Computed values

| Formula | Symmetry | Case | measured | Functional | Result |
|---|---|---|---|---|---|
| NbO-type MoN | - | - | MoN (P63mc): shear modulus 190 GPa (ultrasonic sound velocities) | r2SCAN | near-Fermi-level density of states (DOS, window half-width ≈ 0.2 eV) 0.361 states/eV per atom; Hill shear modulus 204.9 GPa; Young's modulus E in the Hill approximation 510.1 GPa; E − E(P63/mmc) 51.53 meV atom⁻¹; Poisson's ratio νH in the Hill approximation 0.245; longitudinal sound speed in the polycrystalline material 8.730 km s⁻¹ |
| RbIrSbO6 | P312, no. 149 | +5.4% shear, axes [11-20] and [0001] | - | vdW-DF-C09 | near-Fermi-level density of states (DOS, window half-width ≈ 0.2 eV) 0.692 states/eV per atom; spin polarization near EF 34.18 %; maximum spin magnetic moment on a single atom 0.659 Bohr magnetons |